Calculated properties

DFT (PBEsol) run on Ag2CO3 [P21/m], +1.5% biaxial strain in the (100) plane finished: longest distance from Ag to its first shell of neighbours = 2.429 Å, strain normal to the (100) plane = -1.575 %
DFT (PBEsol) run on orthorhombic BaPbCuO3 (barium lead copper oxide) [Imm2], pressure: 2.5 GPa finished: density of states within about 0.2 eV of the Fermi level = 0.120 states/eV per atom
DFT (PBE) run on tetragonal Pd3Cu intermetallic [I4/mmm] finished: volume = 14.8 Å³ per atom
rev-vdW-DF2 run on monoclinic As4SeS [Pc], pressure: 1 GPa finished: density of states within about 0.4 eV of the Fermi level = 0.371 states/eV per atom
LAK run on cubic SrHF (strontium hydride fluoride) [F-43m], (001) plane strained biaxially by +0.75% finished: energy relative to the unstrained cell = 0.439 meV/atom, mean in-plane stress, positive in tension = 0.832 GPa
DFT (PBEsol) run on trigonal YSc2In3N6 (yttrium scandium indium nitride) [P3m1] finished: lattice constant a = 3.293 Å, lattice constant c = 15.83 Å, density = 6.784 g/cm³, mean distance to the nearest neighbour = 2.295 Å
DFT (PBE) run on BaFe2S3 [Cmcm], -1.5% uniaxial strain along [100] (remark: doubtful) finished: longest distance from Fe to its first shell of neighbours = 2.175 Å, mean transverse strain = 0.435 %
HSE06@PBE run on calcite-type indium orthoborate finished: theoretical band gap = 4.65 eV [experimental value: band gap 5.4 eV (powder)]
GW (G0W0@PBE) run on B3 aluminium phosphide finished: theoretical smallest direct gap = 4.143 eV [experimental value: smallest direct gap 3.58 eV (zincblende, 300 K)]
PBE0@PBE run on monoclinic Mo4S5SeTe2 [Cm], (100) plane strained biaxially by -1.5% finished: theoretical band gap = 1.78 eV
PET-OMAD-S (machine-learned potential) run on orthorhombic ZrRuPBr [Pmm2] finished: formation energy = -0.68 eV per atom
DFT (PBE) run on cubic Mo6Fe4Ni2C (molybdenum iron nickel carbide) [Fd-3m] finished: volume = 12.6 Å³ per atom
PBE+D3(BJ) run on HAlO2 [Cmc21] (remark: without LO-TO splitting) finished: highest zone-center phonon frequency = 3074 cm⁻¹ [experimental value: highest zone-centre phonon 3290 cm⁻¹ (boehmite, orthorhombic, powder, 300 K, FTIR)]
AM05 run on rhombohedral Cr3PO7 [R3m] finished: density of states within about 0.4 eV of the Fermi level = 0.294 states/eV per atom, spin polarisation near the Fermi level = 96.53 %, largest spin moment on one atom = 2.890 μB
DFT (r2SCAN) run on tetragonal K2HF [P4/mmm], (110) plane strained biaxially by +2% finished: hole mass (harmonic mean over directions) = 1.347 m_e, energy relative to the unstrained cell = 2.652 meV/atom, mean in-plane stress, positive in tension = 1.000 GPa
mBJ run on monoclinic InGaScAlO6 [Cm], (001) plane strained biaxially by +1.5% (remark: doubtful) finished: hole mass (harmonic mean over directions) = 3.140 m_e